Calculations on LiLuMg18Se16S4 (P3m1, no. 156) (gap: G0W0, wavelength: 589, thickness: 500) with r2SCAN with independent particles and G0W0's gap, at 589 nm yield a refractive index at 589 nm (for photon energies below the direct gap) of 2.35 and a birefringence at 589 nm (if below the direct band gap) of 0.015.
Calculations on Mg2TeS (R3m) with an independent-particle absorption spectrum (r2SCAN+rVV10, shifted to HSE06's gap) yield a calculated offset of the absorption edge above Eg of 1.07 eV, a Δn at 589 nm of 0.011 and a real part of the complex refractive index at 589 nm of 2.27.
With r2SCAN, we obtain for Ti6Nb2CN7 (R-3m, no. 166) an average volume per atom of 9.9 Å³/atom.
With HSE06, we obtain for BeS2 (P-421m, no. 113) a calculated smallest direct gap of 3.71 eV, a ρ_calc of 1.95 g/cm3 and an energy above the convex hull of competing phases of 124 meV atom⁻¹.
With r2SCAN, for the best-conducting or the mean polarisation, we obtain for Bi4In8Ga4O21 (Cm) (wavelength: 633, thickness: 10) a lowest plasmon energy (best-conducting or mean polarization) of 1.91 eV and a threshold energy for interband transitions to give ε″ = 1 (most conductive or averaged polarisation) of 2.16 eV.
Calculations on Ag2In2TeS3 (C2, no. 5) with r2SCAN+rVV10 yield a G-modulus of 13 GPa and an elastic modulus of 37 GPa.
With HSE06, we obtain for Ra2HgSn (Pmma, no. 51) a calculated Eg of 0.00 eV.
Calculations on the (110) K2BiIrO6 surface (Fm-3m, no. 225) with r2SCAN yield an E_vac − EF of 5.21 eV.
With r2SCAN, we obtain for Ti5Ge3 (P63/mcm, no. 193) (spin-orbit: if heavy) a r2SCAN square-wire resistivity ρ (w = 8 nm, T = 300 K, any SOC correction included) of 45.0 micro-ohm cm.
With Boltzmann equation in r2SCAN+rVV10, we obtain for InAlP2 (I-42d) (temperature: 300) a BTE-calculated mean phonon thermal conductivity κph at 300 K using the r²SCAN functional of 28.42 W/mK, a smallest eigenvalue of the κL tensor at 300 K (r2SCAN-BTE) of 28.33 W/mK, a κph anisotropy ratio (max/min, 300 K, r2SCAN-BTE) of 1.01, a mean ratio of phonon line width to phonon frequency at 300 K (DFT-BTE, r2SCAN) of 0.58 % and a relative coherence contribution to the lattice thermal conductivity at 300 K (BTE, r2SCAN) of 0.54 %.
Calculations on AlGeTe (R-3m) with HSE06 with spin-orbit coupling where it matters, at 300 K yield an electron density-of-states effective mass (HSE06) of 0.14 m_0.
With r2SCAN, we obtain for MnB4 (P63/mmc, no. 194) a ρ_calc of 4.55 g/cm3, an energy above the convex hull of competing phases of 103 meV atom⁻¹, a cohesive energy of the solid of 5.73 eV atom⁻¹ and a DOS(EF) of 0.16 per eV per atom. In the lab, MnB4 (C2/m) shows a density of 4.45 g/cm³ (X-ray density).
With Boltzmann equation in r2SCAN, we obtain for Cs5SiBiAs2 (Pnma, no. 62) a relative coherence contribution to the lattice thermal conductivity at 300 K (BTE, r2SCAN) of 49.23 %, a κph anisotropy ratio (max/min, 300 K, r2SCAN-BTE) of 1.88, a smallest eigenvalue of the κL tensor at 300 K (r2SCAN-BTE) of 0.15 W/mK, a mean ratio of phonon line width to phonon frequency at 300 K (DFT-BTE, r2SCAN) of 5.95 % and a Tr(κL)/3 (r2SCAN, T = 300 K) of 0.21 W/mK.
Calculations on Lu6Hf2V5Re3B32 (Pm, no. 6) with HSE06 yield an average volume per atom of 9.7 Å³/atom.
With PBE0, we obtain for K2BaHgSb2 (Pmc21, no. 26) a calculated smallest direct gap of 0.70 eV and a ρ_calc of 4.91 g/cm3.
With r2SCAN+rVV10, we obtain for K5InSe4 (P21/m, no. 11) a net magnetic moment μ of 0.00 μB/atom.
With r2SCAN, we obtain for CoFe2Te3 (Imm2, no. 44) a ρ_calc of 5.56 g/cm3, an energy above the convex hull of competing phases of 192 meV atom⁻¹ and a cohesive energy of the solid of 3.44 eV atom⁻¹.
Calculations on Ag2CdGeTe4 (I-4, no. 82) with r2SCAN yield a net magnetic moment μ of 0.00 μB/atom.
With r2SCAN+rVV10, we obtain for GaSbS (Pnma) a G-modulus of 26 GPa and an elastic modulus of 64 GPa.
Calculations on NaBiO2 (C2/c, no. 15) with HSE06 yield a calculated smallest direct gap of 2.00 eV.
Calculations on cubic GeTe (Fm-3m, no. 225) with r2SCAN+rVV10 yield a G-modulus of 48 GPa and an elastic modulus of 111 GPa. In the lab, GeTe (R3m) shows a shear modulus of 20 GPa (resonant ultrasound spectroscopy at room temperature) and a Young's modulus of 50.9 GPa (resonant ultrasound spectroscopy at room temperature).
Calculations on the (10-14) surface of CaAgI3 (R-3) with r2SCAN yield a specific surface energy of 0.14 J/m².
With Boltzmann equation in r2SCAN+rVV10, we obtain for AgCd2GaTe4 (I-42m, no. 121) (temperature: 300) a BTE-calculated mean phonon thermal conductivity κph at 300 K using the r²SCAN functional of 2.06 W/mK, a smallest eigenvalue of the κL tensor at 300 K (r2SCAN-BTE) of 2.04 W/mK, a κph anisotropy ratio (max/min, 300 K, r2SCAN-BTE) of 1.03, a mean ratio of phonon line width to phonon frequency at 300 K (DFT-BTE, r2SCAN) of 2.99 % and a relative coherence contribution to the lattice thermal conductivity at 300 K (BTE, r2SCAN) of 4.40 %.
Calculations on Cu4Te5Se (Pmmn, no. 59) with phonons alone in r2SCAN, at 300 K yield an electron MFP at 300 K from r²SCAN of 2.8 nm.